First-principles data

crystal  space group  theory  remark  result  expt.
Si  -  WC  -  shear modulus (Hill average) 61.09 GPa; Young's modulus (Hill average) 150.6 GPa; elastic constant C11 156.1 GPa; elastic constant C12 62.96 GPa; elastic constant C44 73.25 GPa; Poisson's ratio (Hill average) 0.233  shear modulus = 66.6 GPa (isotropic aggregate from single-crystal elastic constants), Young's modulus = 160 GPa (300 K, nominal value), C11 = 167.5 GPa (diamond), C12 = 63.9 GPa (diamond, 300 K), C44 = 79.51 GPa (298 K), Poisson's ratio = 0.27 (single crystal, in (100) plane)
ordered Ta0.5Nb0.5As0.25P0.75  No. 8  PET-OMAD-S (machine-learned potential)  -  shear modulus (Hill average) 96.79 GPa; Young's modulus (Hill average) 247.1 GPa  -
niobium molybdenum nitride (Nb5MoN6)  No. 187  PET-MAD-S 1.6 (machine-learned potential)  -  shear modulus (Hill average) 167.8 GPa; Young's modulus (Hill average) 410.2 GPa; elastic constant C11 467.5 GPa; elastic constant C12 181.3 GPa; elastic constant C13 85.19 GPa; elastic constant C33 576.7 GPa  -
MgZnBr4  C2/m  PET-OMAD-S+D3(BJ) (machine-learned potential)  -  shear modulus (Hill average) 15.03 GPa; Young's modulus (Hill average) 37.91 GPa; Poisson's ratio (Hill average) 0.261  -
ZnTe  F-43m  PET-OMat-S (machine-learned potential)  -  shear modulus (Hill average) 18.91 GPa; Young's modulus (Hill average) 49.17 GPa; elastic constant C11 56.17 GPa; elastic constant C12 33.42 GPa; elastic constant C44 26.59 GPa; Poisson's ratio (Hill average) 0.300  shear modulus = 23.5 GPa, Young's modulus = 61.1 GPa, C11 = 72.2 GPa (cubic), C12 = 40.7 GPa (300 K), C44 = 31.15 GPa (cubic, single crystal, 298 K), Poisson's ratio = 0.3
ordered Cd0.4Zn0.6S0.6Se0.4  No. 160  PET-OMat-S (machine-learned potential)  -  shear modulus (Hill average) 22.96 GPa; Young's modulus (Hill average) 60.51 GPa; elastic constant C11 84.66 GPa; elastic constant C12 40.73 GPa; elastic constant C13 34.90 GPa; elastic constant C33 108.9 GPa  -
NbCoPb intermetallic  No. 216  DFT-PBEsol  -  shear modulus (Hill average) 66.60 GPa; Young's modulus (Hill average) 175.5 GPa; elastic constant C11 288.9 GPa; elastic constant C12 95.88 GPa; elastic constant C44 51.77 GPa  -
ordered Sn0.5Si0.25Ge0.25O2  No. 71  rigid-ion Morse (force field)  -  shear modulus (Hill average) 117.8 GPa; Young's modulus (Hill average) 304.3 GPa; highest zone-centre vibration of the computed cell 961.0 cm⁻¹; Poisson's ratio (Hill average) 0.292; longitudinal speed of sound in a polycrystal 8.038 km/s; transverse speed of sound in a polycrystal 4.355 km/s  -
fergusonite LaNbO4  -  SevenNet-0 (machine-learned potential)  doubtful: this method may have relaxed the cell to another structure than the given one  shear modulus (Hill average) 29.04 GPa; Young's modulus (Hill average) 79.80 GPa  -
CdPSe3  No. 148  rVV10  -  shear modulus (Hill average) 15.52 GPa; Young's modulus (Hill average) 39.78 GPa; elastic constant C11 77.13 GPa; elastic constant C12 30.25 GPa; elastic constant C13 13.38 GPa; elastic constant C33 34.24 GPa  -
ordered Ga0.5Al0.5Sb0.75As0.25  No. 156  PET-MAD-S 1.6 (machine-learned potential)  -  shear modulus (Hill average) 31.77 GPa; Young's modulus (Hill average) 79.93 GPa; elastic constant C11 100.2 GPa; elastic constant C12 37.55 GPa; elastic constant C13 25.08 GPa; elastic constant C33 119.4 GPa  -
Rb2PtCl3Br3  No. 160  PET-OMAD-S (machine-learned potential)  -  shear modulus (Hill average) 6.45 GPa; Young's modulus (Hill average) 16.99 GPa; elastic constant C11 24.78 GPa; elastic constant C12 10.77 GPa; elastic constant C13 10.44 GPa; elastic constant C33 26.39 GPa  -
ordered Hf0.5Ti0.5NBr0.25Cl0.75  No. 6  SevenNet-0+D3(BJ) (machine-learned potential)  -  shear modulus (Hill average) 24.13 GPa; Young's modulus (Hill average) 59.83 GPa; highest zone-centre vibration of the computed cell 703.4 cm⁻¹; energy of mixing from HfTiN2Cl2 and HfTiN2Br2 in the P21/m structure 6.098 meV/atom; Poisson's ratio (Hill average) 0.240  -
ZrTaMo2Si8  C222  PET-OMAD-S (machine-learned potential)  -  shear modulus (Hill average) 111.0 GPa; Young's modulus (Hill average) 273.6 GPa; highest zone-centre vibration of the computed cell 426.6 cm⁻¹  -
ZrMo2N3  Cmc21  MACE-MPA-0 (machine-learned potential)  -  shear modulus (Hill average) 120.4 GPa; Young's modulus (Hill average) 316.3 GPa; Poisson's ratio (Hill average) 0.314; longitudinal speed of sound in a polycrystal 7.366 km/s; transverse speed of sound in a polycrystal 3.837 km/s; elastic Debye temperature 574.6 K  -
Sn4S7O  No. 1  MACE-MPA-0+D3(BJ) (machine-learned potential)  -  shear modulus (Hill average) 18.58 GPa; Young's modulus (Hill average) 51.34 GPa; highest zone-centre vibration of the computed cell 493.1 cm⁻¹; energy of mixing from SnO2 and SnS2 in the Pbcn structure 54.09 meV/atom; Poisson's ratio (Hill average) 0.382; longitudinal speed of sound in a polycrystal 4.490 km/s  -